As measured, NaLiTe (Pnma) has a = 7.74, b = 4.624, c = 8.406 Å (diffraction, on the paper's own axes).
Q: What does PBEsol give for NaLiTe (space group Pnma)?
A: The lattice constant a is 7.634 Å, the lattice constant b is 4.556 Å, the lattice constant c is 8.262 Å, the density is 3.641 g/cm³ and the mean distance to the nearest neighbour is 2.905 Å.

Q: What does PBE give for orthorhombic TmFeB4 (space group Pbam)?
A: The lattice constant a is 5.851 Å, the lattice constant b is 11.32 Å and the lattice constant c is 3.340 Å.

Task: estimate the PBE result for orthorhombic Ba2TiSnO6 (space group Pmm2).
Answer: lattice constant a 4.110 Å, lattice constant b 8.165 Å, lattice constant c 4.195 Å, density 6.336 g/cm³ and mean distance to the nearest neighbour 2.155 Å

Q: What does PBEsol give for NaLiNb2O6 (space group R3) (at 4.5 GPa)?
A: The lattice constant a is 5.266 Å, the lattice constant c is 13.64 Å, the density is 4.739 g/cm³, the mean distance to the nearest neighbour is 1.944 Å, the shortest distance from Nb to its first shell of neighbours is 1.879 Å and the longest distance from Nb to its first shell of neighbours is 2.087 Å.